Compound & Symmetry & System & Method & Remark & Result & measured \\
\hline
CsS$_2$O$_6$ & R-3m, No. 166 & - & DFT-PBE & - & CBM effective mass 0.26 mₑ & - \\
Cs$_5$Ni$_2$FeO$_6$ & I-42d, No. 122 & - & PBE+U & - & heat of formation -1.35 eV per atom & - \\
GeSi$_2$ & I-4m2, No. 119 & under uniaxial strain of +2% in the [001] direction & PET-OMAD-S (machine-learned potential) & without LO-TO splitting & ω$_{max}$(Γ) 470 cm⁻¹ & - \\
CaCdBe$_6$S$_8$ & P-42m, No. 111 & - & DFT-r2SCAN & - & hole effective mass (harmonic mean over directions) 0.967 mₑ & - \\
ZrSiC2 & R3m & +1.5% biaxial strain in the (0001) plane & PET-OMat-S (machine-learned potential) & - & V/N 13.8 Å3/atom & - \\
OsCoNiSi$_6$ & Imm2, No. 44 & - & MACE-MPA-0 (machine-learned potential) & - & arithmetic mean of the Voigt and Reuss shear moduli 31.06 GPa; Hill-averaged Young's modulus 87.83 GPa & - \\
HfNb$_2$CN$_2$ & P3m1, No. 156 & (11-20) biaxial strain, ε = -2% & DFT-PBE & - & D(E) averaged from about 0.2 eV below to about 0.2 eV above E$_F$ 0.397 states/eV per atom & - \\
h-BN & - & (0001) biaxial strain, ε = +0.5% & rev-vdW-DF2 & - & V/N 9.0 Å3/atom & unstrained BN (P63/mmc): volume 9.04 Å³/atom (diffraction) \\
Al8AsPSb6 & Amm2 & - & mBJ & - & calculated E$_g$^dir 1.385 eV & - \\
SnMoO$_4$F$_2$ & Pmmm, No. 47 & pressurized to 4 GPa & WC & - & D(E) averaged from about 0.2 eV below to about 0.2 eV above E$_F$ 0.234 states/eV per atom & - \\
HfZrSiGeO$_8$ & I-4m2, No. 119 & under uniaxial strain of -3% in the [110] direction & HSE06@PBE & - & calculated E$_g$^dir 6.644 eV & - \\
ZrNb2TiSi4 & Pmm2 & - & DFT-PBE & - & heat of formation -0.42 eV per atom & - \\
Mg$_2$CaHgO$_4$ & R3m, No. 160 & - & PBE+D3(BJ) & - & V/N 11.7 Å3/atom & - \\
SnSi$_4$C$_5$ & R3m, No. 160 & - & DFT-PBE & - & CBM effective mass 0.39 mₑ & - \\
ZrSi$_3$O$_8$ & C2/m, No. 12 & - & DFT-PBE & - & V/N 9.2 Å3/atom & - \\
Pb$_2$CdCl$_6$ & I4/mmm, No. 139 & - & DFT-r2SCAN & - & V/N 27.0 Å3/atom & - \\
FeO & Fm-3m & started as R-3m & DFT-r2SCAN & - & total magnetic moment per atom 2.00 μ_B/atom & - \\
hcp Cu & - & initial structure: hcp & PET-MAD-S 1.6 (machine-learned potential) & - & V/N 11.5 Å3/atom & Cu (Fm-3m): volume 11.49 Å³/atom (180 K, diffraction) \\
Cd$_3$Se$_2$Te & P3m1, No. 156 & (0001) biaxial strain, ε = +3% & MACE-MPA-0+D3(BJ) (machine-learned potential) & - & V/N 32.0 Å3/atom & - \\
Nb$_2$VN$_3$ & Pmn2$_1$, No. 31 & - & DFT-PBE & - & calculated VBM–CBM gap 0.00 eV & - \\
Pb$_3$SnS$_4$ & P4/mmm, No. 123 & (110) biaxial strain, ε = +2.4% & DFT-PBEsol & - & unit-cell edge length a 4.183 Å; cell parameter along the c axis 12.04 Å; volumetric mass density 6.847 g/cm³; ε$_⊥$ (normal to the (110) plane) -0.481 % & - \\
Ga$_4$PAs$_3$ & Pmm2, No. 25 & fixed Al$_4$PAs$_3$ cell & DFT-HSE06 & - & calculated VBM–CBM gap 1.41 eV & Ga4PAs3 (alloy, F-43m): band gap 1.72 eV (film, photoluminescence) \\
FeAl & Pm-3m, No. 221 & (001) biaxial strain, ε = +0.8% & DFT-PBE & without LO-TO splitting & ω$_{max}$(Γ) 343 cm⁻¹ & - \\
Ca$_2$H$_3$PO$_6$ & P-62m, No. 189 & - & DFT-PBEsol & - & CBM effective mass 0.50 mₑ & - \\